[N12] PbCdSn2Se4 in Pmmm, +3.38% shear strain between [100] and [010]: lowest optical phonon at the zone centre (negative if imaginary) = -57.06 cm⁻¹
[LDA] C49 HfGe₂, (010) in-plane biaxial strain of -4.5%: volume = 16.2 Å³/atom; vs experiment: unstrained HfGe2 (Cmcm): volume = 18.03 Å³/atom (diffraction)
[PET-MAD-S 1.6 (machine-learned potential)] MgZn₂O₃ in I4/mmm, No. 139, under an applied pressure of 1.5 GPa: volume = 9.5 Å³/atom
[GGA-PBEsol] BeCd₂Te₃ in P3m1, No. 156, (0001) in-plane biaxial strain of -1.2% (remark: without LO-TO splitting): highest zone-center phonon frequency = 473 cm-1
[GGA-PBEsol] CuGePS in R3m, No. 160: lowest optical phonon at the zone centre (negative if imaginary) = 71.91 cm⁻¹
[r²SCAN] Ru₂TaNbN₄ in P3m1, No. 156: density = 8.819 g/cm³, mean distance to the nearest neighbour = 1.950 Å, lattice constant a = 3.222 Å, lattice constant c = 11.14 Å, mean distance from the Ru site to its 4 nearest neighbours = 1.978 Å
[SCAN] γ-TiAl in P4/mmm: volume = 16.0 Å³/atom
[PBEsol+D3(BJ)] CsRbLi2Hg2Te4 in Cmm2 (remark: doubtful: it includes the strain energy of another functional's geometry): formation energy = -0.65 eV/atom
[TASK] Ca₂TeCl₂ in P3̄m1, No. 164: mean electron effective mass = 0.60 m_e
[SOGGA11] IrNiCuAl in F4̄3m, No. 216: lowest optical phonon at the zone centre (negative if imaginary) = 158.9 cm⁻¹
[GGA-PBEsol] RbKPo in I4̄m2, No. 119: mean electronic relative permittivity = 3.920, long-wavelength refractive index (mean over directions) = 1.980
[LDA] Ga₄AlN₂As₃ in R3m, No. 160, (0001) in-plane biaxial strain of +1%: density of states within about 0.2 eV of the Fermi level = 0.111 states/eV per atom, energy relative to the unstrained cell = 1.924 meV/atom, mean in-plane stress, positive in tension = 1.751 GPa